Sr2Nb2O7 (C2/m), (110) surface, 11.2 Å film by rMS-RPBEl (remark: doubtful: it includes the strain energy of another functional's geometry) → surface energy 0.33 J/m²
D022 niobium trialuminide (I4/mmm, tetragonal) by SCAN+rVV10 → density of states within about 0.4 eV of the Fermi level 0.160 states/eV per atom
Ni₃GeSi₂, film with its surfaces parallel to the (001) planes, about 8 Å thick ({101} on the underlying tetragonal axes), with Pd for the outermost Ni by HSE12s → work function 4.43 eV
hexagonal ScZrPd₄Ga₂ (P-6m2, hexagonal), neutral zirconium self-interstitial (Zrᵢ), 32-atom cell by HSE06 hybrid DFT → density of states within about 0.4 eV of the Fermi level 0.386 states/eV per atom
hexagonal MoSeTe (P6₃mc, hexagonal), neutral molybdenum vacancy defect (v_Mo), 24-atom cell, from the pure elements by HSE06 hybrid DFT (remark: doubtful: it includes the strain energy of another functional's geometry) → formation energy 4.49 eV
cubic SrPbAl₂O₆ (Fm-3m, cubic) by HSE06 hybrid DFT → bulk modulus 174 GPa
Pd4NiAl5 (P4/mmm), (110) surface, 8.5 Å film by HSE06 hybrid DFT → work function 4.87 eV
CrPt12Pd3 (P4/mmm), Fe substituting for Pt (site 2 of 5), 8.33% Fe by PBEsol+DMFT → largest lasting moment of a d shell in the paramagnet 3.267 μB, largest instantaneous moment of a d shell 3.565 μB
β-plumbous oxide (Pbcm, orthorhombic) by r2SCAN+rVV10 → volume 19.2 Å³ per atom; vs expt.: volume 19.30 Å³/atom (diffraction)
rhombohedral ZnRhF₆ (R-3, rhombohedral), (10-10) slab, 5.8 Å film by DFT (PBEsol) → work function 7.95 eV
tetragonal Hf₂TiTaN (P4/mmm, tetragonal), zirconium substituting for hafnium (Zr_Hf), 1 in 12 by DFT (PBEsol) → density of states within about 0.4 eV of the Fermi level 0.754 states/eV per atom
tetragonal MoNiAu₂ (P4mm, tetragonal) by PET-OMat-S (machine-learned potential) → bulk modulus 165 GPa
Ga4SiGeO2 (C2) by r2SCAN meta-GGA → theoretical band gap 0.00 eV
monoclinic In₄Ga₂P₃Sb₃ (C2, monoclinic), neutral gallium antisite on the phosphorus site (Ga_P) (next to 1 Ga and 3 In), 24-atom cell, from the pure elements by r2SCAN+SOC (remark: doubtful: it includes the strain energy of another functional's geometry) → formation energy 1.54 eV
Sc2PdSi2 (P4/mbm), (100) surface, 12.6 Å film by DFT-LDA (remark: doubtful: it includes the strain energy of another functional's geometry) → surface energy 1.97 J/m²
monoclinic ScAlN₂ (P2/m, monoclinic), neutral scandium vacancy defect (v_Sc) (site 1 of 2), 24-atom cell by DFT-LDA (remark: doubtful: the moment doesn't fit the electron count, so bands are partly filled on this k-mesh) → net spin moment of the cell 2.129 μB, largest spin moment on one atom 0.376 μB
monoclinic YSc₅AlN₇ (Cm, monoclinic), neutral scandium vacancy defect (v_Sc) (site 3 of 5), 42-atom cell by r2SCAN meta-GGA (remark: doubtful: the moment doesn't fit the electron count, so bands are partly filled on this k-mesh) → net spin moment of the cell 1.363 μB, largest spin moment on one atom 0.627 μB
tetragonal magnesium selenate (I-4, tetragonal) by DFT (PBEsol) → electron effective mass 0.70 electron masses
monoclinic Sc₂MnFeCGe₂ (Cm, monoclinic), (010) slab, 7.3 Å film by BLYP (remark: doubtful: it includes the strain energy of another functional's geometry) → surface energy 1.57 J/m²
La4PS3 (I4/mmm) by vdW-DF3-opt1 → formation energy -2.20 eV per atom
hexagonal W₂MoCrN₄ (P-6m2, hexagonal), neutral nitrogen vacancy defect (v_N) (next to 3 Cr and 3 W), 32-atom cell, from the pure elements by DFT (PBEsol) → formation energy 1.21 eV
tetragonal Sr₃CaS₄ (P4/mmm, tetragonal), phosphorus substituting for sulfur (P_S) (next to 6 Sr), 1 in 16 by r2SCAN+D4 → net spin moment of the cell 1 μB, largest spin moment on one atom 0.625 μB
tetragonal Ti₂CoZn (P4/mmm, tetragonal), nickel substituting for zinc (Ni_Zn), 1 in 8 by r2SCAN+rVV10 (remark: doubtful: the cells may be in different spin or electronic states, so their differences needn't come from the stated change) → substitution energy -2.42 eV
tetragonal RhNi (I4₁/amd, tetragonal), neutral hydrogen at an interstitial site (Hᵢ), 36-atom cell by HSE06 hybrid DFT → density of states within about 0.4 eV of the Fermi level 0.851 states/eV per atom